Simulation summary

| Compound | Space group | System | Theory | Remark | Volume [Å³ per atom] | experimental value |
|---|---|---|---|---|---|---|
| nevskite (BiSe) | P-3m1 | +0.5% biaxial strain in the (0001) plane | GFN1-xTB (tight binding) | - | 26.8 | unstrained BiSe (Fm-3m): volume = 26.87 Å³/atom (diffraction) |
| ordered Mg$_{0.5}$Zn$_{0.5}$O | C2/m, monoclinic | +1% uniaxial strain parallel to [001] | MACE-MPA-0 (machine-learned potential) | - | 10.0 | - |
| VN (vanadium nitride) | P6$_3$mc, hexagonal | - | MACE-MPA-0 (machine-learned potential) | doubtful: it relaxed to a cell whose proportions differ from the given one's by over 8% | 10.5 | VN (Fm-3m): volume = 8.82 Å³/atom (293 K, diffraction) |
| Li2AuIn | F-43m | at 5 GPa | DFT (r2SCAN) | - | 15.9 | Li2AuIn (F-43m) at ambient pressure: volume = 16.90 Å³/atom (diffraction) |
| Au$_3$Cu$_3$Sn$_2$ | Pmm2, orthorhombic | - | MACE-MPA-0 (machine-learned potential) | - | 17.8 | - |
| Rb$_2$Se$_3$ | Cmc2$_1$, orthorhombic | -2.25% uniaxial strain parallel to [010] | vdW-DF-C09 | - | 31.8 | unstrained Rb2Se3 (Cmc21): volume = 34.02 Å³/atom (diffraction) |
| TbYAl$_4$ | P6/mmm, hexagonal | - | MACE-MPA-0 (machine-learned potential) | - | 20.9 | - |
| CoPtNi$_2$Si$_4$ | Pm, monoclinic | - | DFT-PBEsol | - | 12.6 | - |
| Hf$_2$N$_2$O | C2/c, monoclinic | - | DFT (r2SCAN) | - | 12.4 | - |
| WCr$_3$O$_8$ | Pm, monoclinic | ε$_{biax}$ = -0.5% in the (001) plane | DFT-PBE | - | 11.2 | - |
| Hf$_3$ZrNb$_2$N$_6$ | P3m1, trigonal | ε$_{biax}$ = +1.2% in the (0001) plane | DFT-PBE | - | 11.6 | - |
| NaLaTi2O6 | P4/mmm | - | optB88-vdW | - | 11.8 | - |
| PbSrSn2O6 | P4/mmm | - | DFT-PBE | - | 14.0 | - |
| GaAlAsSb | R3m | - | DFT-PBEsol | - | 25.7 | - |
| Sc$_2$S$_2$Se | I$\bar{4}$m2, tetragonal | - | MACE-MPA-0 (machine-learned potential) | - | 24.4 | - |
| beta-indium monoselenide | - | - | PET-OMAD-S+D3(BJ) (machine-learned potential) | - | 27.5 | - |